Computed values

We ran DFT (PBEsol) on monoclinic Ti4Se3S (space group #5) (on the lattice of Zr4Se3S) and found that its bulk modulus is 57 GPa.

When orthorhombic Mg3RuPd2InPb2 (space group #38) is calculated with PET-MAD-S 1.6 (machine-learned potential), the bulk modulus is 83 GPa.

In experiments on CuReO4 (I41cd), the bulk modulus is 26 GPa (295 K, synchrotron X-ray diffraction in a diamond anvil cell with helium). When tetragonal copper(I) perrhenate (space group #110) is calculated with DFT (PBEsol), the bulk modulus is 44 GPa.

When Sr2NaAuO4 (space group P4/mmm) is calculated with SevenNet-l3i5 (machine-learned potential), the bulk modulus is 72 GPa.

We ran PET-OMat-S (machine-learned potential) on hexagonal LaLuNi4Ga2 (space group #187) and found that its bulk modulus is 90 GPa.

When tetragonal NpPd2Si2 (space group #139) is calculated with DFT (PBEsol) (remark: not the ground state), the bulk modulus is 150 GPa.

We ran PET-OMat-S (machine-learned potential) on monoclinic Hg3Zn2S5 (space group #8) and found that its bulk modulus is 56 GPa.

We ran MACE-MPA-0 (machine-learned potential) on orthorhombic Ga2Al3PAs4 (space group #44) and found that its bulk modulus is 79 GPa.

We ran MACE-MPA-0 (machine-learned potential) on hexagonal Ti3Ru2Tl3 (space group #189) and found that its bulk modulus is 116 GPa.

When tetragonal Ta5MoCo4 (space group #123) is calculated with EAM (force field), the bulk modulus is 172 GPa.

We ran MACE-MPA-0 (machine-learned potential) on tetragonal Sc2Rh4Zn2B (space group #139) and found that its bulk modulus is 151 GPa.

When Cr6WSi (space group Pm-3) is calculated with HSE06 hybrid DFT, the bulk modulus is 281 GPa.

When orthorhombic Co3In2B2 (space group #65) is calculated with MACE-MPA-0 (machine-learned potential), the bulk modulus is 149 GPa.

When orthorhombic Hf3NbRu3Co (space group #38) is calculated with MACE-MPA-0 (machine-learned potential), the bulk modulus is 181 GPa.

We ran PET-OMat-S (machine-learned potential) on cubic Rb3RhH6 (space group #225) and found that its bulk modulus is 21 GPa.

When HfCr4Zn3 (space group P4/mmm) (on the lattice of HfCr4Al3) is calculated with r2SCAN meta-GGA, the bulk modulus is 118 GPa.

We ran DFT (PBEsol) on cubic Ta7Ru (space group #229) and found that its bulk modulus is 220 GPa.

When tetragonal Ir8Li3ZnGe4 (space group #139) is calculated with MACE-MPA-0 (machine-learned potential), the bulk modulus is 185 GPa.

We ran PET-OMat-S (machine-learned potential) on tetragonal Ga4AlP5 (space group #119) and found that its bulk modulus is 76 GPa.

We ran MEAM (force field) on tetragonal Mn3CoNi12 (space group #123) and found that its bulk modulus is 180 GPa.

Experiment gives GaN (Fm-3m) a bulk modulus of 208 GPa (NaCl type, bulk material, high-pressure phase, high-pressure X-ray diffraction). When rock-salt gallium(III) nitride is calculated with r2SCAN meta-GGA, the bulk modulus is 244 GPa.

When tetragonal AuAlS2 (space group #84) is calculated with WC (remark: doubtful: it relaxed to a cell whose proportions differ from the given one's by over 8%), the bulk modulus is 22 GPa.

We ran HSE06 hybrid DFT on monoclinic AuAg (space group #11) and found that its bulk modulus is 113 GPa.

When trigonal Ag5RhPt2 (space group #156) is calculated with MACE-MPA-0 (machine-learned potential), the bulk modulus is 124 GPa.

When cubic Bi3AlO (space group #221) is calculated with r2SCAN meta-GGA, the bulk modulus is 68 GPa.

We ran PET-OMAD-S (machine-learned potential) on tetragonal YPdAl5 (space group #123) and found that its bulk modulus is 89 GPa.

When U2PdC2 (space group I4/mmm) is calculated with DFT-LDA, the bulk modulus is 180 GPa.

We ran MACE-MPA-0 (machine-learned potential) on A15 Nb3Pt and found that its bulk modulus is 201 GPa.

When MgNi2 (space group Pnma) is calculated with HSE06 hybrid DFT, the bulk modulus is 122 GPa.

We ran DFT (PBEsol) on hexagonal Ba5Mg (space group #189) and found that its bulk modulus is 9 GPa.

When trigonal Hf3C2N (space group #164) is calculated with r2SCAN meta-GGA, the bulk modulus is 256 GPa.

When tetragonal Rb2TlGaCl6 (space group #123) is calculated with PET-OMat-S (machine-learned potential), the bulk modulus is 21 GPa.